Simulation summary

When Ta2O5 (Pmmm) is measured, the volume is 12.73 Å³/atom (diffraction). Calculations on Ta2O5 [Cmmm] with SevenNet-l3i5 (machine-learned potential) yield a volume of 14 Å3/atom.
Calculations on Ti3ZnCu2Ga6 [C2/m] with PBEsol yield a volume of 14 Å3/atom.
With r2SCAN, we obtain for the Zr-Cu-Sn compound ZrCuSn [P6_3mc] (+1% (0001) biaxial strain) a lattice parameter along the a axis of 4.499 Å, a cell parameter along the c axis of 6.502 Å, a ρ of 7.970 g cm⁻³, a mean nearest-neighbour distance of 2.714 Å, a shortest Cu–neighbor distance in the first coordination shell of 2.638 Å and a longest center-to-vertex distance in the Cu coordination polyhedron of 2.865 Å.
Calculations on ScBiS2 (scandium bismuth sulfide) [C2/c] (uniaxial ε_[010] = -2.4%, ε⊥ = 0) with r2SCAN (remark: without LO-TO splitting) yield a highest-frequency Γ mode without LO–TO splitting of 367 1/cm.